PbHfO₄ (Cmmm)
functional: DD-r2SCANH with spin-orbit coupling
computed band gap: 3.10 eV

wurtzite GaN (P63mc)
functional: GW (G0W0@r2SCAN)
computed band gap: 3.50 eV
measured: band gap = 3.51 eV (wurtzite, 2 K)